Simulation summary

1. Sr<sub>2</sub>P in Pnnm, #58: GAM volume 39.4 Å³ per atom
2. LaBiO2Se in P21/m: r2SCAN+D4 volume 21.0 Å³ per atom
3. Nb8Hf in I4/mmm: DFT-PBEsol volume 17.9 Å³ per atom
4. Hf2ZrSnSe8 in C2/m: rVV10 volume 26.4 Å³ per atom
5. RuOI<sub>2</sub> in Immm, #71: optB88-vdW volume 25.4 Å³ per atom
6. RbCs<sub>2</sub>P in Fm-3m, #225: MACE-MPA-0 (machine-learned potential) volume 39.9 Å³ per atom
7. BeCd<sub>2</sub>Zn<sub>5</sub>Se<sub>8</sub> in R3m, #160: DFT-HSE06 volume 23.8 Å³ per atom
8. Mo<sub>3</sub>S<sub>2</sub>Se<sub>2</sub>Te<sub>2</sub> in P3m1, #156: rVV10 volume 21.9 Å³ per atom
9. K<sub>2</sub>RbPS<sub>4</sub> in I-42m, #121: r2SCAN+SOC volume 31.3 Å³ per atom
10. B<sub>4</sub>N<sub>2</sub>PAs in R3m, #160, +2.4% axial strain in the [11-20] direction: DFT-r2SCAN volume 9.4 Å³ per atom
11. CaIn2PbI5Br in P1: DFT-r2SCAN volume 43.7 Å³ per atom
12. ScGeSbSe<sub>4</sub> in R3m, #160: rVV10 volume 25.9 Å³ per atom
13. Ga2AlAsSb2 in Imm2: DFT-PBEsol volume 26.6 Å³ per atom
14. beta-bismuth tetratitanate, ε<sub>biax</sub> = +1% in the (001) plane: DFT-PBEsol volume 12.2 Å³ per atom [measured: unstrained Bi2Ti4O11 (C2/m): volume 12.24 Å³/atom (diffraction)]
15. MgCdTe<sub>2</sub> in R3m, #160: MS0 volume 34.4 Å³ per atom
16. Li<sub>6</sub>AsP in P-6m2, #187: PET-OMat-S (machine-learned potential) volume 15.3 Å³ per atom
17. Ta3Nb5Au2 in Amm2, at 8 GPa: DFT-HSE06 volume 17.0 Å³ per atom
18. Mg<sub>4</sub>ZnS<sub>3</sub>Se<sub>2</sub> in R3m, #160: DFT-PBEsol volume 23.2 Å³ per atom
19. YWO<sub>4</sub> in Cmmm, #65: BEEF-vdW volume 13.4 Å³ per atom
20. TiAuIn in F-43m, #216, ε<sub>biax</sub> = +2% in the (001) plane: DFT-r2SCAN volume 21.1 Å³ per atom
21. disilver telluride (Ag<sub>2</sub>Te) in Cmcm, #63: DFT-HSE06 volume 28.3 Å³ per atom [measured: Ag2Te (P21/c): volume 22.61 Å³/atom (diffraction)]
22. Pt2Mo-type MoNi<sub>2</sub>, ε<sub>biax</sub> = -1.5% in the (001) plane: DFT-r2SCAN volume 11.8 Å³ per atom
23. bismuth oxyselenide (Bi<sub>2</sub>O<sub>2</sub>Se) in I4/mmm, #139, ε<sub>biax</sub> = +3% in the (100) plane: HISS volume 18.9 Å³ per atom [measured: unstrained Bi2O2Se (I4/mmm): volume 18.49 Å³/atom (diffraction)]
24. CaInGeH in P3m1, #156: HISS volume 20.4 Å³ per atom
25. CdZnPb2Sb4 in I-4: SevenNet-l3i5 (machine-learned potential) volume 36.4 Å³ per atom
26. zinc-blende beryllium monosulfide in F-43m, #216, ε<sub>biax</sub> = +2% in the (110) plane: DFT-HSE06 volume 14.7 Å³ per atom
27. YNiHgSi<sub>2</sub> in I-4m2, #119: DFT-HSE06 volume 17.2 Å³ per atom
28. HfZrCoNi in Amm2, #38, ε<sub>biax</sub> = -2% in the (001) plane: DFT-r2SCAN volume 15.7 Å³ per atom
29. In<sub>2</sub>Ga<sub>2</sub>TeSe<sub>5</sub> in Cm, #8: HSE06+D3(BJ) volume 25.5 Å³ per atom
30. In6PAs5 in C222: r2SCAN+D3(BJ)-ATM volume 27.7 Å³ per atom
31. CdInAsS in R3m: PET-OMAD-S (machine-learned potential) volume 26.6 Å³ per atom
32. BaScS<sub>2</sub>F in P4/mmm, #123: DFT-PBEsol volume 21.0 Å³ per atom